crystal & symmetry & system & functional & remark & result & measured \\
\hline
AsBrFe2 & P-6m2 & pressure: 15 GPa & PBEsol & - & density of states N(E) averaged over approximately E_F ± 0.2 eV 0.857 states/eV per atom; mean magnitude of the group velocity on the Fermi surface 1.642 10⁵ m/s; spin polarization ratio near the Fermi energy -49.81 %; maximum local spin moment 1.175 μB & - \\
NaLi5As2 & P3m1 & - & PBEsol & - & calculated density 2.466 g/cc; avg. NN distance r_NN 2.601 Å; a 4.430 Å; unit cell dimension c 8.223 Å; average As-site bond length (11 nearest neighbors) 2.778 Å & - \\
α-Ti & P63/mmc & - & PET-OMAD-S (machine-learned potential) & - & frequency of the lowest Γ-point optical mode (negative values denote imaginary frequencies) 134.2 cm^-1 & - \\
Al3AsP2 & P3m1 & -0.5% uniaxial deformation along [0001] & PBEsol & - & frequency of the lowest Γ-point optical mode (negative values denote imaginary frequencies) 73.78 cm^-1; average electronic part of the relative permittivity 8.701 & - \\
B2CoFe2Mn & Cm & under biaxial strain of -0.8% in the (001) plane & PBE & - & longest B bond length in the first coordination shell 2.171 Å; perpendicular strain ε_⊥ along the (001) normal 0.560 % & - \\
zinc-blende gallium nitride & - & pressure: 1.5 GPa & rVV10 & - & volume per atom 11.8 Å³ per atom & GaN (P63mc) at ambient pressure: volume 11.52 Å³/atom (diffraction) \\
SiGe & P3m1 & - & AM05 & - & volume per atom 21.3 Å³ per atom & - \\
MoS8TaW2 & P3m1 & +3% [1-100] uniaxial strain, lateral dimensions fixed & LDA & - & theoretical bandgap energy 0.00 eV & - \\
GaInN2 & P3m1 & under biaxial strain of +1% in the (10-10) plane & PBEsol & - & strain energy 2.279 meV/atom; ⟨σ_∥⟩ (tension positive) 2.865 GPa & - \\
Ge3Si7 & Imm2 & under biaxial strain of -1.5% in the (001) plane & Tersoff (force field) & - & volume per atom 20.4 Å³ per atom & - \\
N5TaW4 & P-6m2 & - & PET-OMat-S (machine-learned potential) & - & G_Hill 134.8 GPa; Hill Young's modulus E_H 358.8 GPa; elastic stiffness c11 595.9 GPa; elastic stiffness c12 202.7 GPa; elastic stiffness c13 261.6 GPa; elastic stiffness c33 535.4 GPa & - \\
Cl4CuNa3 & P-43m & - & PBE & - & frequency of the lowest Γ-point optical mode (negative values denote imaginary frequencies) 57.15 cm^-1; average electronic part of the relative permittivity 2.525 & - \\
W4S3Se5 & P3m1 & +2.25% uniaxial strain along [0001] & r2SCAN+D3(BJ) & - & theoretical minimum direct band gap 1.095 eV & - \\
L12 Pt3Sc & Pm-3m & - & PBEsol & without LO-TO splitting & highest-frequency Γ mode without LO–TO splitting 236 cm^-1 & - \\
C6GeSi5 & P3m1 & same cell size and shape as SnSi5C6 & PBEsol & - & hole conductivity effective mass (directional harmonic mean) 0.573 m_e & - \\
Al2SSe & P3m1 & - & PBE+D3(BJ) & - & a 3.637 Å; unit cell dimension c 15.98 Å; calculated density 2.994 g/cc; avg. NN distance r_NN 2.382 Å; minimum distance from Se to its nearest neighbors 2.427 Å; longest Se bond length in the first coordination shell 2.427 Å & - \\